Calculations on a neutral W vacancy (site 2 of 3) in orthorhombic Ta2NbW5 (space group Pmm2, orthorhombic) (32-atom cell, μi = μi(pure element)) with r2SCAN+SOC (remark: doubtful: it includes the strain energy of another functional's geometry) yield a formation energy E_f of 3.95 eV. Calculations on TiTe4 (space group P4/mcc) with rev-vdW-DF2 yield a computed bandgap of 0.00 eV. With DFT (PBEsol), we obtain for a tetragonal Ti2Ge(001) slab (space group I4/mmm, tetragonal) (t_film = 14.3 Å) a workfunction of 3.68 eV. Calculations on vanadium at the Zn position in cubic zinc telluride (ZnTe) (space group F-43m, cubic) (6.25% V substitution) with r2SCAN meta-GGA yield a M_tot per cell of 3 μ_B and a max. atomic spin moment ms of 2.675 μ_B. With DFT (PBEsol), we obtain for a neutral interstitial B atom in trigonal Au5Cu3Sn8 (space group P-3m1, trigonal) (periodic cell with 48 atoms) an electronic DOS in a window of about ±0.4 eV centered on the Fermi energy of 0.362 states/eV per atom. With DFT (PBEsol), we obtain for cubic ZrSc3N4 (space group Pm-3m, cubic) an electronic DOS in a window of about ±0.4 eV centered on the Fermi energy of 0.149 states/eV per atom. With r2SCAN+D3(BJ), we obtain for the (110) surface of Sr2CaAu (space group Pnma) (9.4 Å film) a surface energy of 0.61 J m⁻². With HSE12s, we obtain for inverse spinel cobalt orthotitanate (space group Imma, orthorhombic) (remark: not the ground state) a computed largest gap near EF of 2.957 eV, a computed energy separation between the highest filled and lowest empty states of 2.957 eV and a max. atomic spin moment ms of 2.748 μ_B. In experiments on Co2TiO4 (alloy, Fd-3m), the ordered moment is 2.11 μB (for Co, 1.6 K, neutron powder diffraction). With HSE06 hybrid DFT, we obtain for a CrB-type scandium monosilicide(100) slab (t_film = 7.9 Å) (remark: doubtful: it includes the strain energy of another functional's geometry) a surface energy of 1.98 J m⁻². Calculations on a tetragonal Nb4Ru5Zn(101) slab (space group P4/mmm, tetragonal) (t_film = 12.3 Å) with HSE06 hybrid DFT yield a workfunction of 3.80 eV. With GAM, we obtain for rhombohedral Zr3TiN (space group R-3m, rhombohedral) an electronic DOS in a window of about ±0.4 eV centered on the Fermi energy of 0.974 states/eV per atom. Calculations on a rhombohedral Zn5S2SeTe2(11-20) slab (space group R3m, rhombohedral) (t_film = 4.0 Å) with N12 yield an ionization potential (IP) of 5.57 eV. Calculations on a tetragonal YCo2Ge2(100) slab (space group P4/nmm, tetragonal) (t_film = 4.0 Å) with DFT-LDA (remark: doubtful: it includes the strain energy of another functional's geometry) yield a surface energy of 1.72 J m⁻². Calculations on monoclinic YSc5C2 (space group C2/m, monoclinic) with r2SCAN+SOC yield an electronic DOS in a window of about ±0.4 eV centered on the Fermi energy of 0.972 states/eV per atom and an energy relative to the composition-weighted average of Y3C and Sc3C in their Immm forms of 21.52 meV atom⁻¹. Calculations on the (10-10) surface of Y6AlTe2 (space group P-62m) (7.1 Å film) with HISS yield an electronic DOS in a window of about ±0.2 eV centered on the Fermi energy of 0.806 states/eV per atom. With DFT-LDA, we obtain for a two-dimensional (2D) nanosheet of trigonal Ge2Te3 (space group P-31m, trigonal) (4 layers thick) a workfunction of 5.20 eV. With HSE06 hybrid DFT, we obtain for a monoclinic Sc5S6(010) slab (space group C2/m, monoclinic) (t_film = 5.4 Å) an electronic DOS in a window of about ±0.2 eV centered on the Fermi energy of 0.299 states/eV per atom. Calculations on a neutral Mo antisite on the As site in monoclinic MoPAs (space group C2/m, monoclinic) (36-atom cell, μi = μi(pure element)) with MACE-MPA-0 (machine-learned potential) yield a formation energy E_f of 1.55 eV. Calculations on a neutral P vacancy (site 1 of 4) in Al3NP2 (space group P3m1) (48-atom cell) with HSE06 hybrid DFT (remark: doubtful) yield a M_tot per cell of 1 μ_B. Calculations on cubic La3CBi (space group Pm-3m, cubic) with HSE06 hybrid DFT yield a computed bandgap of 0.00 eV. With DFT-LDA, we obtain for Ag at the Pt position (next to 12 Pt) in cubic MgPt7 (space group Fm-3m, cubic) (1 out of 28) an electronic DOS in a window of about ±0.4 eV centered on the Fermi energy of 1.015 states/eV per atom. Calculations on a two-dimensional (2D) nanosheet of ZrNbSe4 with HSE06 hybrid DFT yield a computed energy separation between the highest filled and lowest empty states of 0.000 eV. Calculations on cubic Cs2TlMnCl6 (space group Fm-3m, cubic) with r2SCAN meta-GGA yield a c44 of 8.33 GPa, a max. atomic spin moment ms of 4.055 μ_B, a polycrystalline Poisson's ratio ν (Hill average) of 0.329, an isotropic aggregate VP of 2.983 km s⁻¹, a transverse elastic wave velocity in the polycrystal of 1.505 km s⁻¹ and a Debye characteristic temperature from elastic data of 160.7 K. With r2SCAN+rVV10, we obtain for trigonal MnNiSe2O8 (space group P-3m1, trigonal) (remark: not the ground state) a max. atomic spin moment ms of 4.508 μ_B.